First-principles data

r2SCAN predicts that Cu10InSn (space group C2/m) has a lattice constant a of 7.742 Å, a lattice constant b of 7.700 Å, a lattice constant c of 5.610 Å, a density of 9.188 g/cm³, a mean distance to the nearest neighbour of 2.546 Å and a β of the conventional cell of 110.1 °. LDA gives CsHg2 (space group Imma, no. 74) a formation energy of -0.30 eV/atom. r2SCAN predicts that MgY3C (space group Pm-3m) (on the lattice of MgY3O) (remark: without LO-TO splitting) has a highest zone-center phonon of 264 cm-1. AM05 predicts that CdScS2 (space group R-3m) (on the lattice of MgScS2) has a computed band gap of 0.00 eV. HSE06 gives V6GaSb (space group Pm-3, no. 200) a formation energy of -0.28 eV/atom. r2SCAN+rVV10 gives LaFBrI (space group R3m) (remark: doubtful) an electron effective mass of 2.43 m_e. r2SCAN gives Sr2AgSn (space group C2) a volume of 33.4 Å³/atom. AM05 predicts that CaF2-type CoSi2 has a volume of 12.4 Å³/atom. In experiments on CoSi2 (Fm-3m), the volume is 12.87 Å³/atom (diffraction). rVV10 gives MgHfIrZn (space group F-43m) (on the lattice of MgTiIrZn) a density of states within about 0.2 eV of the Fermi level of 0.532 states/eV per atom and a mean Fermi velocity of 4.958 10⁵ m/s. r2SCAN gives Zn2SiO4 (space group P-3m1, no. 164) (remark: doubtful: two programs disagree under PBEsol) a lowest optical phonon at the zone centre (negative if imaginary) of 21.70 cm⁻¹. PBEsol predicts that YAgSSe (space group Cmm2, no. 35) has a computed band gap of 0.93 eV. HISS gives Ag2Sb (space group C2/c, no. 15) a computed band gap of 0.00 eV. HSE06 predicts that SrLaAg2Sn2 (space group P-3m1, no. 164) has a density of states within about 0.2 eV of the Fermi level of 0.425 states/eV per atom, a shear modulus (Hill average) of 29.63 GPa, a Young's modulus (Hill average) of 73.64 GPa, an elastic constant C11 of 112.3 GPa, an elastic constant C12 of 27.47 GPa and an elastic constant C13 of 30.90 GPa. PBEsol gives AgTlTe (space group P4/nmm, no. 129) an electron effective mass of 0.14 m_e. HSE06 gives δ-Al3Ni2 (-1% strain applied along the [11-20] axis) a density of states within about 0.2 eV of the Fermi level of 0.205 states/eV per atom, an energy relative to the unstrained cell of 0.920 meV/atom and a uniaxial stress, positive in tension of -2.200 GPa. r2SCAN+SOC gives YTi2Ir2 (space group Fmmm, no. 69) a volume of 19.2 Å³/atom. SevenNet-l3i5 (machine-learned potential) predicts that CuAu-ordered InCuTe2 has a highest zone-centre vibration of the computed cell of 166.4 cm⁻¹. BLYP gives LaYSc2Au4Ga4 (space group C2/m, no. 12) a density of states within about 0.4 eV of the Fermi level of 0.557 states/eV per atom. PBEsol predicts that KNaZnS2 (space group C2/c, no. 15) has a formation energy of -1.02 eV/atom. optB86b-vdW gives BaYAgSe3 (space group Cmcm, no. 63) (remark: doubtful: it includes the strain energy of another functional's geometry) a formation energy of -1.62 eV/atom. HSE06 predicts that Ba4ClF7 (space group Pm, no. 6) has a formation energy of -3.81 eV/atom. AM05 gives Ba2SrTiSn2O9 (space group P-3m1, no. 164) a volume of 13.3 Å³/atom. HSEsol gives SrO2 (space group Cmcm, no. 63) a computed band gap of 4.36 eV. CHGNet 0.3.0 (machine-learned potential) predicts that AlBNP (space group Pmm2, no. 25) (-1% (010) biaxial strain) (remark: doubtful: it relaxed to a cell whose proportions differ from the given one's by over 8%) has a lowest optical phonon at the zone centre (negative if imaginary) of 164.0 cm⁻¹.